Q: What does GGA-PBE give for YSc3GaN5 (R3m)?
A: The elastic stiffness coefficient c13 is 86.82 GPa, the elastic stiffness coefficient c33 is 386.5 GPa, the elastic stiffness coefficient c44 is 93.63 GPa, the Poisson's ratio νH in the Hill approximation is 0.270, the polycrystalline longitudinal elastic wave velocity vl is 7.929 km s⁻¹ and the transverse elastic wave velocity in the polycrystal is 4.451 km s⁻¹.

Task: estimate the MACE-MPA-0 (machine-learned potential) result for gamma-TiAl (P4/mmm) ([100] axis strained uniaxially by -2%).
Answer: energy relative to the unstrained structure 3.540 meV atom⁻¹ and uniaxial stress (tension positive) -3.557 GPa

Task: estimate the HSE result for Pb6S3SeTe2 (P3m1).
Answer: calculated E_gap 1.33 eV

Q: What does MS2 give for SnSiO4 (I-4) (fixed GeSiO4 cell)?
A: The conduction-band effective mass is 0.53 m_e.

Q: What does MACE-MPA-0 (machine-learned potential) give for zinc-blende AlP (F-43m) (-1% biaxial strain in the (110) plane)?
A: The energy relative to the unstrained structure is 2.378 meV atom⁻¹ and the average in-plane stress (tensile positive) is -1.847 GPa.

Q: What does RPBE give for CdMgTe2 (P3m1)?
A: The ΔEf is -0.71 eV per atom.

Task: estimate the GGA-PBEsol result for HfZrN (Cmmm) ((100) plane strained biaxially by -2.4%, remaining dimensions unchanged).
Answer: D(EF) 0.469 states/eV per atom, energy relative to the unstrained structure 29.78 meV atom⁻¹ and average in-plane stress (tensile positive) -13.46 GPa

Q: What does GGA-PBE give for a 2D slab of Bi2Te3 (in-plane strain: +1.5%, biaxial)?
A: The nearest-neighbor distance averaged over all atoms is 3.133 Å, the vertical height h between the lowest and highest atoms is 7.454 Å, the minimum first-shell coordination distance d_min of Bi is 3.092 Å and the d_max from Bi to its first coordination shell is 3.293 Å.

Q: What does PW91 give for HfSnO4 (Pnc2)?
A: The V/N is 12.5 Å^3/atom.

Q: What does r²SCAN give for Ga3ScO6 (R-3) (R-3-ordered, unlike-pair fraction 29%)?
A: The ΔEf is -2.49 eV per atom.

Q: What does PBE0 give for cubic perovskite SrTiO3 ((001) plane strained biaxially by +1.6%, remaining dimensions unchanged)?
A: The calculated E_gap is 3.98 eV.
When unstrained SrTiO3 (perovskite, Pm-3m) is measured, the band gap is 3.25 eV (ellipsometry).

Task: estimate the PET-OMAD-S (machine-learned potential) result for Ti3N2O3 (Cm) (-0.5% biaxial strain in the (010) plane).
Answer: energy relative to the unstrained structure 0.579 meV atom⁻¹ and average in-plane stress (tensile positive) -1.598 GPa

Q: What does GGA-PBE give for ideal β-cristobalite GeO2 (Fd-3m)?
A: The bulk modulus B0 is 109 GPa.
Experiment gives GeO2 (argutite, P42/mnm) a bulk modulus of 258 GPa (isothermal).

Task: estimate the r²SCAN result for VNbCN (R3m) ((0001) plane strained biaxially by -1.6%).
Answer: V/N 9.8 Å^3/atom

Q: What does LDA give for a sheet of GaSbSe2Te (+1.5% biaxial strain in its plane) (remark: doubtful)?
A: The electron affinity (EA) is 5.34 eV.

Q: What does r²SCAN give for ScInGaN3 (C2/c)?
A: The V/N is 11.2 Å^3/atom.